Calculated properties

* C$_{18}$H$_8$N$_4$O$_2$ [#14], at 4 GPa: rVV10 (remark: without LO-TO splitting) highest phonon wavenumber at q = 0 (without LO–TO splitting) 3176 cm⁻¹
* alpha-KrF2 [I4/mmm], at 1 GPa: rVV10 (remark: without LO-TO splitting) highest phonon wavenumber at q = 0 (without LO–TO splitting) 471 cm⁻¹
* C$_3$H$_6$N$_2$S [#14], at 2 GPa: PET-OMAD-S+D3(BJ) (machine-learned potential) (remark: without LO-TO splitting) highest phonon wavenumber at q = 0 (without LO–TO splitting) 3343 cm⁻¹
* Ba$_2$Ag$_2$ZnO$_2$Te$_2$ [#139]: SevenNet-0+D3(BJ) (machine-learned potential) (remark: without LO-TO splitting) highest phonon wavenumber at q = 0 (without LO–TO splitting) 334 cm⁻¹
* La$_4$In$_3$ [#148]: r2SCAN meta-GGA (remark: without LO-TO splitting) highest phonon wavenumber at q = 0 (without LO–TO splitting) 126 cm⁻¹
* V$_6$WFe [#123]: SevenNet-l3i5 (machine-learned potential) (remark: without LO-TO splitting) highest phonon wavenumber at q = 0 (without LO–TO splitting) 263 cm⁻¹
* La$_2$TaPt$_4$Si$_3$ [#115]: DFT (PBEsol) (remark: without LO-TO splitting) highest phonon wavenumber at q = 0 (without LO–TO splitting) 359 cm⁻¹
* Li$_2$MgBeN$_2$ [#160]: PET-OMat-S (machine-learned potential) (remark: without LO-TO splitting) highest phonon wavenumber at q = 0 (without LO–TO splitting) 740 cm⁻¹
* Hf$_8$NiCu$_3$ [#123]: PET-OMat-S (machine-learned potential) (remark: without LO-TO splitting) highest phonon wavenumber at q = 0 (without LO–TO splitting) 159 cm⁻¹
* RePd$_5$ [#65]: DFT (PBEsol) (remark: without LO-TO splitting) highest phonon wavenumber at q = 0 (without LO–TO splitting) 232 cm⁻¹
* ScV2 [P6/mmm], +3% biaxial strain in the (0001) plane: DFT (PBEsol) (remark: without LO-TO splitting) highest phonon wavenumber at q = 0 (without LO–TO splitting) 217 cm⁻¹
* BaZnGa2Ge [I-4m2]: PET-MAD-S 1.6 (machine-learned potential) (remark: without LO-TO splitting) highest phonon wavenumber at q = 0 (without LO–TO splitting) 194 cm⁻¹
* CdGa2O4 [P-42m]: MACE-MPA-0 (machine-learned potential) (remark: without LO-TO splitting) highest phonon wavenumber at q = 0 (without LO–TO splitting) 618 cm⁻¹
* ZrOsCoGa [#216]: PET-OMat-S (machine-learned potential) (remark: without LO-TO splitting) highest phonon wavenumber at q = 0 (without LO–TO splitting) 215 cm⁻¹
* In$_6$GaSb$_7$ [#146]: SevenNet-0+D3(BJ) (machine-learned potential) (remark: without LO-TO splitting) highest phonon wavenumber at q = 0 (without LO–TO splitting) 178 cm⁻¹
* Mg$_2$SnSiN$_4$ [#82]: MACE-MPA-0 (machine-learned potential) (remark: without LO-TO splitting) highest phonon wavenumber at q = 0 (without LO–TO splitting) 700 cm⁻¹
* ordered Sr$_{0.8}$Ca$_{0.2}$Te [#166]: SevenNet-l3i5 (machine-learned potential) (remark: without LO-TO splitting) highest phonon wavenumber at q = 0 (without LO–TO splitting) 171 cm⁻¹
* Lu6IrTeSe [P-62c]: PET-MAD-S 1.6 (machine-learned potential) (remark: without LO-TO splitting) highest phonon wavenumber at q = 0 (without LO–TO splitting) 158 cm⁻¹
* C10HgMn2O10 [P-1], +4.5% biaxial strain in the (010) plane: rVV10 (remark: without LO-TO splitting) highest phonon wavenumber at q = 0 (without LO–TO splitting) 2047 cm⁻¹
* Ag$_8$Tl [#139]: DFT (PBEsol) (remark: without LO-TO splitting) highest phonon wavenumber at q = 0 (without LO–TO splitting) 153 cm⁻¹
* UPt4Sn [F-43m]: MACE-MPA-0 (machine-learned potential) (remark: without LO-TO splitting) highest phonon wavenumber at q = 0 (without LO–TO splitting) 222 cm⁻¹
* Hf$_2$CrMn [#225]: DFT (PBEsol) (remark: without LO-TO splitting) highest phonon wavenumber at q = 0 (without LO–TO splitting) 194 cm⁻¹
* CaGaIn [P63/mmc]: SevenNet-l3i5 (machine-learned potential) (remark: without LO-TO splitting) highest phonon wavenumber at q = 0 (without LO–TO splitting) 179 cm⁻¹
* Cs$_2$CdSi [#63]: PET-OMat-S (machine-learned potential) (remark: without LO-TO splitting) highest phonon wavenumber at q = 0 (without LO–TO splitting) 273 cm⁻¹
* PtNi$_4$ [#139]: SevenNet-l3i5 (machine-learned potential) (remark: without LO-TO splitting) highest phonon wavenumber at q = 0 (without LO–TO splitting) 271 cm⁻¹
* Ba$_3$Ni [#65]: HSE06 hybrid DFT (remark: without LO-TO splitting) highest phonon wavenumber at q = 0 (without LO–TO splitting) 114 cm⁻¹
* ZrGeO$_4$ [#119]: DFT (PBEsol) (remark: without LO-TO splitting) highest phonon wavenumber at q = 0 (without LO–TO splitting) 714 cm⁻¹ [measured: ZrGeO4 (I41/a): highest zone-centre phonon = 802 cm⁻¹ (powder, Raman spectroscopy)]
* Ru$_4$ZnGa$_5$ [#123]: DFT (PBEsol) (remark: without LO-TO splitting) highest phonon wavenumber at q = 0 (without LO–TO splitting) 239 cm⁻¹
* In$_6$S$_2$Te$_7$ [#12]: PET-MAD-S 1.6 (machine-learned potential) (remark: without LO-TO splitting) highest phonon wavenumber at q = 0 (without LO–TO splitting) 279 cm⁻¹
* Al$_5$N$_3$PSb [#160]: PET-OMAD-S (machine-learned potential) (remark: without LO-TO splitting) highest phonon wavenumber at q = 0 (without LO–TO splitting) 766 cm⁻¹
* TaNbCo$_3$Ni$_3$ [#38]: DFT (PBEsol) (remark: without LO-TO splitting) highest phonon wavenumber at q = 0 (without LO–TO splitting) 293 cm⁻¹
* Z-phase TaCrN [#129]: PET-OMat-S (machine-learned potential) (remark: without LO-TO splitting) highest phonon wavenumber at q = 0 (without LO–TO splitting) 577 cm⁻¹